Formula	Symmetry	Case	Method	Remark	Result	measured
MgRh2BiO6	R3	neutral Rh-on-Bi antisite, 40-atom cell	hybrid DFT (HSE06)	doubtful: the average over energy may be far from the value at the Fermi level itself, and can even change the other way	density of states within about 0.4 eV of the Fermi level 0.185 states/eV per atom	-
Zr3Ni4Si4	Immm	-	r2SCAN+rVV10	-	density of states within about 0.4 eV of the Fermi level 0.375 states/eV per atom	-
V3Mo2Al	P4/mmm	-	DFT (LDA)	-	density of states within about 0.4 eV of the Fermi level 0.913 states/eV per atom	-
L21 Co2FeAl	-	Co-site Pt, 1 out of 16	DFT (r2SCAN)	-	net spin moment of the cell 41.01 μB; largest spin moment on one atom 3.015 μB	-
Li2ScSbS4	P2/m	-	MACE-MPA-0+D3(BJ) (machine-learned potential)	-	volume 18.4 Å³/atom	-
Ag4In	R-3m	(0001) surface, film thickness 11.7 Å	DFT-PBEsol	-	calculated band gap 0.00 eV	-
gallium(II) sulfide	Pnnm	neutral S-site vacancy, 64-site supercell, μ_S at the S-rich limit	DFT-PBEsol	-	defect formation energy 2.58 eV	-
Nb4VGe3	I4/mcm	-	hybrid DFT (HSE06)	-	calculated band gap 0.00 eV	-
MnCo2	Cmcm	(001) surface, film thickness 7.8 Å	DFT-PBEsol	doubtful	net moment 0.04 μB/atom	-
tin	P63/mmc	-	PET-OMAD-S (machine-learned potential)	-	volume 34.8 Å³/atom	Sn (I41/amd): volume = 27.06 Å³/atom (298 K, diffraction)
B2 uranium arsenide	-	-	MS1	-	density of states within about 0.2 eV of the Fermi level 2.104 states/eV per atom; mean Fermi velocity 1.305 10⁵ m/s; spin polarisation near the Fermi level 89.67 %; largest spin moment on one atom 2.607 μB	UAs (phase not stated): ordered moment = 2.2 μB (for U, 4 K, neutron diffraction)
Sc2NO	C2/c	-	SevenNet-l3i5 (machine-learned potential)	-	bulk modulus 185 GPa	-
Pd3Ni4Ge4	Imm2	Ge-site Si (9-fold site), 1 out of 12	PET-OMAD-S (machine-learned potential)	-	substitution energy -0.60 eV	-
BaPd2Ag4	I4/mmm	(100) surface, film thickness 7.0 Å	SevenNet-l3i5 (machine-learned potential)	-	surface energy 0.67 J/m2	-
MgHfBi	P4/nmm	(100) surface, film thickness 8.7 Å	DFT (r2SCAN)	-	surface energy 1.11 J/m2	-
MgHg4SeTe4	Imm2	-	DFT (r2SCAN)	-	lattice constant a 4.585 Å; lattice constant b 4.595 Å; lattice constant c 31.98 Å; density 6.980 g/cm³; mean distance to the nearest neighbour 2.774 Å; shortest distance between two atoms 2.615 Å	-
barium iron tantalate	Fm-3m	neutral Fe-site vacancy, 40 atoms/cell	HISS	not the ground state; doubtful: the moment doesn't fit the electron count, so bands are partly filled on this k-mesh	calculated widest gap near the Fermi level 2.491 eV; calculated gap between filled and empty levels 0.000 eV; net spin moment of the cell 17.15 μB; largest spin moment on one atom 4.234 μB	-
BaAg2SnTe3Se	P1	-	DFT (r2SCAN)	-	mean electron mass 0.34 m_e	-
cubic potassium tantalate	-	Ta-site Co, 1 out of 8	hybrid DFT (HSE06)	doubtful: the moment doesn't fit the electron count, so bands are partly filled on this k-mesh	calculated widest gap near the Fermi level 0.531 eV; calculated gap between filled and empty levels 0.000 eV; net spin moment of the cell 3.5 μB; largest spin moment on one atom 2.267 μB	undoped KTaO3 (perovskite, Pm-3m): band gap = 3.5 eV
ordered Sr0.5Ca0.5Bi3	P4/mmm	neutral Ca-site vacancy, 32 atoms/cell	hybrid DFT (HSE06)	doubtful	density of states within about 0.4 eV of the Fermi level 0.464 states/eV per atom	-
Hf3S4Se2	P31m	freestanding sheet, 2 monolayers	HSEsol	-	calculated band gap 1.59 eV	-
Ag4GaSn	C2/m	neutral Ga-site vacancy, 24 atoms/cell	DFT (r2SCAN)	-	mean outward shift of the defect site's first shell of neighbours -0.089 Å; largest shift of a host atom 0.274 Å	-
ordered AlP0.5As0.5	C222	As-site Te (site 1 of 2), 1 out of 12	GAM	-	calculated widest gap near the Fermi level 1.884 eV; calculated gap between filled and empty levels 0.000 eV	-
ordered PbS0.25Se0.75	P21/m	neutral Se-site vacancy (site 3 of 3), 32 atoms/cell	hybrid DFT (HSE06)	-	calculated widest gap near the Fermi level 0.452 eV; calculated gap between filled and empty levels 0.452 eV	-